Calculated properties

Formula  Space group  Case  Method  Remark  Result  expt.
rubidium potassium scandium hydride (Rb$_2$KScH$_6$)  Fm$\bar{3}$m  -  PET-MAD-S 1.6 (machine-learned potential)  -  E$_f$ -0.4 eV/atom  -
diamond-cubic Ge  Fd-3m  -  LDA  -  V/N 22 A^3/atom  volume 22.64 Å³/atom (298 K, diffraction)
niobium vanadium titanium nitride (Nb$_2$VTiN$_4$)  P$\bar{3}$m1  neutral niobium-on-vanadium antisite defect, vs. pure elements, 32 atoms/cell  PET-OMat-S (machine-learned potential)  -  formation energy E$_f$ 0.2 eV  -
SnSi$_5$C$_6$  P3m1  phosphorus incorporated on the carbon sublattice (site 1 of 6), 1 out of 18  LDA  -  theoretical largest E$_g$ near the Fermi energy 1.019 eV; theoretical highest occupied to lowest unoccupied eigenvalue gap 0.000 eV  -
C  Fd-3m  -  HSE06@PBE  -  theoretical lowest direct bandgap 6.958 eV  smallest direct gap 7.3 eV (diamond, Γ25'v to Γ15c)
hafnium zirconium titanium oxide (HfZrTi$_2$O$_8$)  I$\bar{4}$  neutral missing oxygen atom (site 2 of 2), vs. pure elements, 24 atoms/cell  SevenNet-0 (machine-learned potential)  -  formation energy E$_f$ 5.8 eV  -
scheelite-type TcRbO$_4$(001) slab  -  film 13.1 angstroms in thickness  LDA  doubtful: it includes the strain energy of another functional's geometry  γ$_{surf}$ 0.2 J m⁻²  -
cubic TiS$_2$(001) slab  -  film 9.6 angstroms in thickness  PBE  -  CBM depth below vacuum 5.7 eV  -
Hf$_3$CN$_2$  Immm  -  SevenNet-l3i5 (machine-learned potential)  -  V/N 12 A^3/atom  -
α-quartz BeF$_2$(0001) slab  P3$_1$21  film 10.6 angstroms in thickness  SevenNet-l3i5+D3(BJ) (machine-learned potential)  -  γ$_{surf}$ 0.9 J m⁻²  -
Zn$_2$CuAs$_2$O$_8$(001) slab  P$\bar{1}$  film 18.8 angstroms in thickness  PBE+D3(BJ)  -  theoretical bandgap energy 2.1 eV  -
titanium molybdenum sulfide (TiMoS$_4$)  Cm  2D sheet, 1-layer-thick film  PBE+D3(BJ)  -  energy of cleavage 0.6 J m⁻²  -
C14 Laves phase Fe$_2$Ti(10$\bar{1}$0) slab  -  film 7.9 angstroms in thickness  LDA  -  γ$_{surf}$ 3.2 J m⁻²  -
gold cadmium antimonide (AuCdSb)  F$\bar{4}$3m  (110) surface plane, film 11.8 angstroms in thickness  PBE+D3(BJ)  doubtful: it includes the strain energy of another functional's geometry  γ$_{surf}$ 0.8 J m⁻²  -
gadolinium gallium oxide (GdGaO$_3$)  C2/m  -  r2SCAN+D3(BJ)  doubtful: it includes the strain energy of another functional's geometry  E$_f$ -2.9 eV/atom  -
BiSb$_3$Se$_3$Te$_3$  Pm  -  revPBE+D3(BJ)  doubtful: it includes the strain energy of another functional's geometry  E$_f$ -0.2 eV/atom  -
LiGaSe2  R3m  -  PET-OMAD-S+D3(BJ) (machine-learned potential)  without LO-TO splitting  highest-frequency Γ mode without LO–TO splitting 464 cm-1  -
indium gallium aluminum arsenide (In$_2$GaAlAs$_4$)  Cm  (010) surface plane, film 10.5 angstroms in thickness  LAK  -  CBM depth below vacuum 3.9 eV  -
Ge2Si  P3m1  neutral Si vacancy (site 2 of 4), 36-atom cell, Si-rich  LDA  doubtful: it includes the strain energy of another functional's geometry  formation energy E$_f$ 2.9 eV  -
CuAu-ordered GaAlN2  P-4m2  S substituting for N, 1 in 16  revPBE  doubtful: it includes the strain energy of another functional's geometry  ΔE$_{sub}$ 2.6 eV  -
Ti-Zn compound Ti$_2$Zn  -  slab model of the (001) surface, thickness ~11 Å, Zr replacing the outermost Ti atoms  LDA  -  theoretical bandgap energy 0.0 eV  -
ordered GaTe$_{0.75}$S$_{0.25}$  P3m1  -  PBE+D3(BJ)  -  E$_f$ -0.4 eV/atom  -
lead bromide (PbBr$_2$)  Pnma  2D sheet, 2 layers thick  HSE06@PBE  -  CBM depth below vacuum 4.0 eV  -
C49-TiSi$_2$(001) slab  -  film 8.9 angstroms in thickness  PBE  -  γ$_{surf}$ 1.6 J m⁻²  -